First-principles data

When Ti3GaB (Pm-3m) is calculated with PET-OMat-S (machine-learned potential), the G_VRH is 91.13 GPa, the Young's modulus E in the Hill approximation is 221.0 GPa, the elastic constant C11 is 293.3 GPa, the elastic constant C12 is 45.53 GPa, the elastic constant C44 is 74.07 GPa and the Poisson's ratio (Voigt–Reuss–Hill average) is 0.212.
We ran r²SCAN on ordered Hf0.75Zr0.25N (Pmm2) and found that its bulk resistivity at room temperature is 20 uOhm cm.
When TiMnRhSn (F-43m) is calculated with HSE, the volume is 15 Å3/atom.
We ran GGA-PBEsol on CaPd2Sn (R-3m) and found that its ΔH_f is -0.7 eV per atom.
When 1:2 ordered perovskite Ba3CaTa2O9 is calculated with r²SCAN (remark: doubtful: two programs disagree under PBEsol), the ε(0) is 45. Experimentally, Ba3CaTa2O9 (P-3m1) has a static permittivity of 30 (perovskite, ceramic, microwave, 7 GHz).
We ran HSE on CaSiAs2 (I-42d) and found that its lowest optical phonon frequency at Γ (imaginary shown as negative) is 50.70 cm^-1.
When Fe2Pd3Zn (P4/mmm) is calculated with LDA, the net magnetic moment μ is 1.1 μ_B/atom.
When VCo3Al2 (P4/mmm) (using the ZrCo3Al2 cell parameters) is calculated with r²SCAN+rVV10, the net magnetic moment μ is 0.4 μ_B/atom.
We ran HSE on CoSi (Pnma) and found that its near-Fermi-level density of states (DOS, window half-width ≈ 0.4 eV) is 0.221 states/eV per atom.
We ran HSE on NiCuTe (P4/nmm) and found that its B_0 is 101 GPa.
We ran LDA on Y2MgAl (P4/mmm) (using the Y2ZnAl cell parameters) and found that its near-Fermi-level density of states (DOS, window half-width ≈ 0.2 eV) is 0.729 states/eV per atom and its average v_F is 2.732 10⁵ m/s.
When weberite-type La3TaO7 is calculated with HSE, the theoretical band gap is 5.0 eV. In experiments on it, the band gap is 4.6 eV (orthorhombic weberite).
We ran r²SCAN on AlBN2 (R3m) and found that its lowest optical phonon frequency at Γ (imaginary shown as negative) is 167.7 cm^-1, its lattice thermal conductivity (κ_xx + κ_yy + κ_zz)/3 at room temperature is 33.62 W/(m·K), its lattice contribution to the thermal conductivity normal to the c axis at room temperature is 35.04 W/(m·K) and its orientation-averaged phonon thermal conductivity at room temperature for isotopically pure material is 34.16 W/(m·K).
We ran PET-OMAD-S (machine-learned potential) on Cs2KInBr3Cl (Pm) and found that its G_VRH is 6.14 GPa, its Young's modulus E in the Hill approximation is 16.05 GPa, its highest Γ-point phonon frequency of the simulation cell is 116.0 cm^-1, its mixing enthalpy with respect to P2/m Cs2KInBr4 and P2/m Cs2KInCl4 is 0.987 meV atom⁻¹, its Poisson's ratio (Voigt–Reuss–Hill average) is 0.308 and its polycrystalline longitudinal sound velocity is 2.446 km/s.
When RbNaLi2Se2 (P4mm) is calculated with PBEsol+D3(BJ), the theoretical lowest direct bandgap is 1.878 eV.
We ran WC on Fe2P (I4/mcm) and found that its net magnetic moment μ is 1.0 μ_B/atom. In the lab, Fe2P (P-62m) shows a saturation moment per atom of 0.98 μB (single crystal, 4.2 K, magnetization along the principal axes).
We ran r²SCAN+rVV10 on B1 PbSe (+1% (110) biaxial strain) and found that its mass density is 8.108 g/cc, its mean nearest-neighbor separation is 3.074 angstrom, its shortest Pb–neighbor distance in the first coordination shell is 3.074 angstrom, its largest Pb–ligand distance in the first coordination shell is 3.101 angstrom and its out-of-plane strain normal to (110) is -0.736 %. Measurements on unstrained PbSe (Fm-3m) find a density of 8.15 g/cm³ (300 K).
We ran HSE06+D3(BJ) on ordered In1.5Al0.5Te3 (Cm) and found that its volume is 31 Å3/atom.
We ran PBEsol+D3(BJ) on Ba2BeN2 (I4/mmm) (+1.5% [100] uniaxial strain, lateral dimensions fixed) (remark: doubtful) and found that its ε(0) is 41.
We ran GGA-PBEsol on Zr8Fe3Ge (P422) and found that its transverse elastic wave velocity in the polycrystal is 1.870 km/s and its Debye characteristic temperature from elastic data is 238.8 K.
When CeOsSi3 (I4mm) is calculated with optB86b-vdW, the near-Fermi-level density of states (DOS, window half-width ≈ 0.2 eV) is 0.987 states/eV per atom.
We ran HSE on stannite Cu2MnSnS4 (I-42m) (under biaxial strain of +1.5% in the (110) plane, other dimensions fixed) and found that its maximum site-projected spin moment is 4.494 μ_B, its energy difference ΔE with respect to the unstrained lattice is 4.327 meV atom⁻¹ and its mean in-plane stress σ_∥ (positive = tensile) is 2.160 GPa. As measured, unstrained Cu2MnSnS4 (I-42m) has an ordered moment of 4.28 μB (single crystal, for Mn, 2 K, single-crystal neutron diffraction).
We ran GGA-PBEsol on Ni4BP (P4/mmm) and found that its B_0 is 228 GPa.
When zinc-blende BeTe is calculated with GGA-PBEsol, the volume is 22 Å3/atom.